optB88-vdW run on Rb2CuCl4 [Cmce] finished: volume per atom = 28.1 A^3/atom; vs experimental value: volume = 28.70 Å³/atom (diffraction)
r2SCANh run on C15 GdRh2 finished: volume per atom = 17.6 A^3/atom
revPBE run on LiGdF4 [I41/a] (remark: in its own antiferromagnetic order) finished: net spin moment = 0.00 μB per atom
PBE0 run on Tm2ZnS4 [Pnma] finished: volume per atom = 23.2 A^3/atom; vs experimental value: volume = 23.21 Å³/atom (diffraction)
MS2 run on MgCu2-type ZrFe2 finished: volume per atom = 14.2 A^3/atom; vs experimental value: volume = 14.83 Å³/atom (diffraction)
MS2 run on NaGe3P3 [Pmc21] finished: calculated smallest valence-to-conduction band separation at the same k-point = 1.84 eV
DFT-PBEsol run on CuMnO2 [C2/m] finished: unit-cell edge length a = 5.517 Å, b = 2.842 Å, lattice parameter c = 5.864 Å, angle β between lattice vectors a and c = 103.68 °; vs experimental value: a = 5.592, b = 2.883, c = 5.892 Å (on the paper's own axes)
hybrid DFT (HSE06) run on BaEr2ZnO5 [Pnma] finished: static dielectric constant ε0 = 19.3; vs experimental value: static permittivity = 16.3 (ceramic, at 9.9 GHz)
SCAN run on fluorite CdF2 [Fm-3m] finished: elastic tensor component C33 = 192 GPa, elastic tensor component C44 = 25.5 GPa, elastic tensor component C66 = 25.5 GPa; vs experimental value: C44 = 21.8 GPa
DFT-PBE run on honeycomb Na2IrO3 finished: enthalpy of formation = -1.19 eV atom⁻¹
HSEsol run on TeCl4 [C2/c] finished: volume per atom = 34.0 A^3/atom; vs experimental value: volume = 30.23 Å³/atom (diffraction)
r2SCAN+D3 run on modified-fluorite RuO2 finished: site-resolved spin magnetic moment of Ru = 0.52 μ_B
revPBE run on distorted rutile MoO2 finished: net spin moment = 0.00 μB per atom
revPBE+D3 run on Cs2W3O9(TeO3) [P63] finished: elastic tensor component C33 = 42.4 GPa, elastic tensor component C44 = 20.1 GPa, elastic tensor component C66 = 41.9 GPa
DFT-PBEsol run on K2Sn2S5 [C2/c] finished: volume per atom = 26.2 A^3/atom
hybrid DFT (HSE06) run on Zn2In2S5 [R3m] finished: calculated smallest valence-to-conduction band separation at the same k-point = 0.78 eV; vs experimental value: band gap = 2.62 eV (IIIa, 300 K, direct, E perpendicular to c, reflection)
rVV10 run on MnNi [P4/mmm] finished: enthalpy of formation = -0.14 eV atom⁻¹
rev-vdW-DF2 run on Gd2O3 [Ia-3] finished: unit-cell edge length a = 10.801 Å; vs experimental value: a = 10.812 Å (C-rare earth (bixbyite), not the stable form)
PET-OMATPES (a learned potential that was trained on r2SCAN), at its own relaxed structure and not DFT's run on FeGa3 [P42/mnm] finished: volume per atom = 15.5 A^3/atom; vs experimental value: volume = 16.12 Å³/atom (diffraction)
DFT (r2SCAN) run on SrGa2O4 [P21/c], using r2SCAN+D4 cell and atomic positions finished: electronic dielectric constant = 3.18
revPBE, Reuss's bound, as under hydrostatic pressure run on monazite-type PbCrO4 (remark: it relaxed far from the starting structure) finished: bulk modulus B = 15 GPa; vs experimental value: bulk modulus = 57 GPa (powder, 295 K, X-ray diffraction in a diamond cell)
DFT-PBE run on Cr2GeC MAX phase finished: bulk modulus B = 183 GPa; vs experimental value: bulk modulus = 169 GPa (anvil cell compression)
HSE06+D3 run on Sc5Ge3 [P63/mcm] finished: volume per atom = 19.1 A^3/atom
r2SCAN-L run on 1T-VSe2 finished: calculated band gap Eg = 0.00 eV